DFT results

1. WCo3 (Pmmn): HSE net magnetic moment μ 0.9 μB per atom
2. Ca5Pd2Ge (Fmmm), neutral Ca-on-Pd antisite (site 2 of 2), 32-atom cell, from the pure elements: HSE (remark: doubtful: it includes the strain energy of another functional's geometry) defect formation enthalpy ΔHf 3.9 eV
3. GeSi2 (P-3m1), substitutional Sb on the Ge site (next to 4 Ge), 1 in 16: r²SCAN (remark: doubtful) substitution energy E_sub 1.1 eV
4. Cd7ZnS2Se6 (Pm), neutral Se vacancy defect (site 5 of 6), 32-atom cell: HSE mean outward NN displacement Δr around the defect -0.186 angstrom, largest displacement magnitude among host-lattice atoms 0.883 angstrom
5. Hf2ZrSe4Te2 (Cm), sheet, 2 layers: DFT-LDA D(E) averaged from about 0.2 eV below to about 0.2 eV above EF 0.146 states/eV per atom
6. Ti2WSi2(100) (P4/mbm), 9.7 Å film: GGA-PBEsol surface energy γ 2.8 J m-2
7. Pd4Au7 (P-1), (100) surface, 9.6 Å film: GGA-PBEsol D(E) averaged from about 0.2 eV below to about 0.2 eV above EF 0.489 states/eV per atom
8. TiS (titanium monosulfide) (P63/mmc), substitutional vanadium on the Ti site, 1 in 18: r²SCAN D(E) averaged from about 0.4 eV below to about 0.4 eV above EF 0.625 states/eV per atom
9. La2CrO6 (C2/c): DD-r²SCANH calculated widest gap in the density of states around EF 4.241 eV, calculated energy gap between occupied and unoccupied states 4.241 eV; vs experiment: band gap 2.39 eV (powder, diffuse reflectance absorption edge)
10. ordered Sr0.5Ca1.5Zn (P4/mmm): GGA-PBEsol (remark: without LO-TO splitting) highest Γ-point phonon frequency 181 1/cm
11. Ca2PbSnO6 (P21/c): SCAN+rVV10 (remark: doubtful) harmonic average of the effective mass of holes over crystal directions 2.047 m₀
12. CaRh2Al2 (P4/nmm), neutral Al vacancy defect (5-fold site), 30-atom cell: vdW-DF2 D(E) averaged from about 0.4 eV below to about 0.4 eV above EF 0.406 states/eV per atom